Q: What does DFT (PBEsol) give for LaYH₄ [P4/mmm, #123] (superlattice with a 1 + 1 repeat)?
A: The volume is 12.9 Å^3/atom.

Task: estimate the PET-OMat-S (machine-learned potential) result for MoO₃ [P6₃, #173] (+1.2% (101̄0) biaxial strain).
Answer: volume 12.8 Å^3/atom
Measurements on unstrained MoO3 (Pnma) find a volume of 12.69 Å³/atom (diffraction).

Q: What does PET-MAD-S 1.6 (machine-learned potential) give for NaLuS2 [R-3m] (-1.5% biaxial strain in the (0001) plane)?
A: The volume is 21.1 Å^3/atom.
In experiments on unstrained NaLuS2 (R-3m), the volume is 21.69 Å³/atom (300 K, diffraction).

Task: estimate the r2SCAN meta-GGA result for Ti₃SnO₈ [C222, #21].
Answer: volume 12.1 Å^3/atom

Task: estimate the HSEsol result for TiIrRhPt [Pmmm, #47].
Answer: volume 13.9 Å^3/atom

Q: What does DFT-LDA give for LuPtGe₃ [I4mm, #107]?
A: The volume is 18.4 Å^3/atom.

Task: estimate the DFT-LDA result for Na₂In₂S₃Te [C2, #5].
Answer: volume 26.9 Å^3/atom

Q: What does HSE06 hybrid DFT give for PbO2 [C2/m] (+3% uniaxial strain along [010])?
A: The volume is 14.7 Å^3/atom.
As measured, unstrained PbO2 (P42/mnm) has a volume of 13.88 Å³/atom (diffraction).